DFT results

bromine mononitrate (P2$_{1}$2$_{1}$2$_{1}$) by HSE06+D3 => lattice parameter a 4.390 angstrom, lattice parameter c 11.51 angstrom; vs observed: a = 4.032, b = 6.849, c = 12.014 Å (single crystal, 190 K, single-crystal X-ray diffraction, on the paper's own axes)
Cd$_{7}$SSe$_{2}$Te$_{4}$ (Cm), substitutional indium on the cadmium site (InCd) (site 4 of 7), 1 in 14 by HSE06 (remark: doubtful: it includes the strain energy of another functional's geometry) => substitution energy 0.98 eV
YMnC$_{2}$ (P6$_{3}$/mmc) by PBEsol (remark: without LO-TO splitting) => top zone-centre optical mode 1062 cm^-1
BaFeRhAs$_{2}$ (I$\bar{4}$m2), neutral rhodium on the arsenic site (RhAs), 25-atom cell, from the pure elements by PBEsol (remark: doubtful) => formation energy 2.31 eV
Sn$_{2}$PtS$_{6}$ (C2/m), ultrathin sheet, 2 layers by r2SCAN+D3(BJ) => mean nearest-neighbor separation 2.464 angstrom, vertical distance between the top and bottom atoms 8.771 angstrom, average interlayer spacing 5.780 angstrom
HfTi$_{2}$NbN$_{4}$ (P4mm), neutral titanium on the niobium site (TiNb), 32-atom cell by PBEsol => electronic DOS in a window of about ±0.4 eV centered on the Fermi energy 0.415 states/eV per atom
Ru3IrCu2Al6 (P4/mmm), neutral Al vacancy (next to 6 Al, 4 Cu and 4 Ir), 48-atom cell by PBEsol => electronic DOS in a window of about ±0.4 eV centered on the Fermi energy 0.477 states/eV per atom
sodium tetrabromogallate (Pnma) by r2SCAN+D4 => calculated largest gap near E$_{F}$ 4.106 eV, calculated E$_{gap}$ (HOMO-LUMO) 4.106 eV
CaLaAl2Si2 (P-3m1), Na substituting for Ca, 1 in 4 by r²SCAN => lattice parameter a 4.203 angstrom, lattice parameter c 8.974 angstrom, ⟨d⟩ from the doped site to its 12 NNs 3.287 angstrom, atomic volume change ΔΩ/Ω$_{0}$ 0.658 %
TiNb (Pm$\bar{3}$m), (1 1 0) surface, 18.2 Å film by PBEsol => calculated energy gap 0.00 eV
Hf$_{4}$GaGeC$_{2}$ (P$\bar{6}$m2), (11$\bar{2}$0) surface, 8.2 Å film by HSE06 (remark: doubtful: it includes the strain energy of another functional's geometry) => specific surface energy 2.42 J/m^2
ordered In$_{0.375}$Ga$_{0.375}$Al$_{0.25}$P (P222), substitutional boron on the aluminum site (BAl), 1 in 4 by HSE06 => substitution energy 2.07 eV
TiHf$_{2}$S$_{6}$ (P$\bar{3}$1m), ultrathin sheet, 1 layer by PET-OMAD-S (machine-learned potential) (remark: doubtful: it includes the strain energy of another functional's geometry) => ΔE$_{f}$ -1.49 eV per atom
BaZnSe$_{2}$ (P4$_{2}$/m), substitutional gallium on the zinc site (GaZn), 1 in 8 by SevenNet-0 (machine-learned potential) => substitution energy 0.01 eV
PtNi$_{6}$Zn$_{2}$ (C2/m), (1 0 0) surface, 11.3 Å film by vdW-DF => vacuum work function 3.86 eV
LaFeSi$_{2}$ (Cmcm), (1 0 0) surface, 10.3 Å film by BEEF-vdW (remark: doubtful: it includes the strain energy of another functional's geometry) => specific surface energy 1.68 J/m^2